{"compound": "HfSnPtSe6", "space_group": "R3", "system": "at 3 GPa", "method": "r2SCAN+rVV10", "calculated E_g (direct) [eV]": 1.197}
{"compound": "cubic CuNbF₆", "space_group": "Fm-3m", "method": "SevenNet-l3i5+D3(BJ) (machine-learned potential)", "bulk modulus [GPa]": 42}
{"compound": "Y2Si2Se7", "space_group": "C2/m", "method": "HSE", "calculated E_gap [eV]": 1.29}
{"compound": "Bi2GeSb2Te7", "space_group": "P-3m1", "method": "LDA (VWN)", "calculated E_gap [eV]": 0.33}
{"compound": "monoclinic LaY₃O₆", "space_group": "Cm", "method": "r²SCAN", "mean electronic dielectric constant ε_∞": 4.216, "direction-averaged n(0)": 2.053}
{"compound": "rhombohedral Zr₂PdAl₃", "space_group": "R-3m", "system": "-1.5% uniaxial strain along [1-100]", "method": "GGA-PBEsol", "softest optical mode frequency at q = 0 (negative if unstable) [cm⁻¹]": 117.9}
{"compound": "orthorhombic Ca₃SeC₃", "space_group": "Cmmm", "system": "+1.5% uniaxial strain along [010]", "method": "PBEsol+D4", "volume [A^3/atom]": 20.5}
{"compound": "VWMo2S6Se2", "space_group": "P1", "method": "r2SCAN+D3(BJ)", "ρ [g/cm^3]": 5.914, "average nearest-neighbor distance [angstrom]": 2.386, "unit-cell parameter a [angstrom]": 6.365, "b-axis lattice constant [angstrom]": 6.428, "unit-cell edge length c [angstrom]": 6.428, "mean W–neighbor distance (6 nearest neighbors) [angstrom]": 2.430}
{"compound": "cubic MgZrCu₄", "space_group": "F-43m", "method": "r2SCAN+rVV10", "enthalpy of formation [eV atom⁻¹]": -0.15}
{"compound": "trigonal Al₃NP₂", "space_group": "P3m1", "method": "GGA-PBEsol", "volume [A^3/atom]": 16.8}
{"compound": "rhombohedral Pb₃SnS₄", "space_group": "R-3m", "method": "r²SCAN", "unit-cell parameter a [angstrom]": 4.196, "unit-cell edge length c [angstrom]": 41.12, "ρ [g/cm^3]": 6.900, "average nearest-neighbor distance [angstrom]": 2.958, "minimum distance from S to its nearest neighbors [angstrom]": 2.922, "distance from sulfur to the furthest atom in its first coordination sphere [angstrom]": 2.987}
{"compound": "rhombohedral HgGa₄As₄Te", "space_group": "R3m", "method": "vdW-DF-cx", "remark": "doubtful: it includes the strain energy of another functional's geometry", "enthalpy of formation [eV atom⁻¹]": -0.20}
{"compound": "Mg3ZnZr4Rh4", "space_group": "I4mm", "method": "DFT-LDA", "electronic density of states near the Fermi level (within about 0.4 eV) [states/eV per atom]": 0.635}
{"compound": "orthorhombic As₂Se₃", "space_group": "Pnma", "measured": "As2Se3 (P21/c): formation enthalpy -86.11 kJ/mol (powder, 298.15 K, fluorine combustion calorimetry)", "method": "DFT-LDA", "remark": "doubtful: it includes the strain energy of another functional's geometry", "enthalpy of formation [eV atom⁻¹]": -0.07}
{"compound": "tetragonal NbMoCo₆", "space_group": "P4/mmm", "method": "r²SCAN", "volume [A^3/atom]": 11.8}
{"compound": "orthorhombic RbLiBr₂", "space_group": "Immm", "method": "MACE-MPA-0 (machine-learned potential)", "remark": "without LO-TO splitting", "top zone-centre optical mode [cm⁻¹]": 332}
{"compound": "hexagonal CsZnSb", "space_group": "P6₃/mmc", "method": "HSE", "calculated E_g (direct) [eV]": 1.163, "hole effective mass (harmonic mean over directions) [m₀]": 0.139}
{"compound": "rhombohedral AgCd₂Ga", "space_group": "R3m", "system": "on the lattice of AgZn2Ga", "method": "SOGGA", "electronic density of states near the Fermi level (within about 0.2 eV) [states/eV per atom]": 0.246, "mean magnitude of the group velocity on the Fermi surface [10⁵ m/s]": 10.54}
{"compound": "tetragonal La₂ScAg", "space_group": "P4mm", "method": "GGA-PBEsol", "volume [A^3/atom]": 26.6}
{"compound": "trigonal In₃NPAs", "space_group": "P3m1", "method": "SevenNet-0 (machine-learned potential)", "softest optical mode frequency at q = 0 (negative if unstable) [cm⁻¹]": 34.86}
{"compound": "trigonal TaNbW₂C₂", "space_group": "P3m1", "method": "MACE-MPA-0 (machine-learned potential)", "remark": "without LO-TO splitting", "top zone-centre optical mode [cm⁻¹]": 489}
{"compound": "rhombohedral SrCO₃", "space_group": "R3m", "system": "-2.25% biaxial strain in the (11-20) plane, other dimensions held", "method": "MACE-MPA-0 (machine-learned potential)", "E_strain [meV per atom]": 5.476, "avg. in-plane stress (+ = tension) [GPa]": -3.020}
{"compound": "PtS6F2", "space_group": "C2/m", "method": "DFT-LDA", "remark": "doubtful: it includes the strain energy of another functional's geometry", "enthalpy of formation [eV atom⁻¹]": -0.56}
{"compound": "monoclinic LiAg₂NbSe₃S", "space_group": "Cm", "method": "HSE", "calculated E_gap [eV]": 2.12}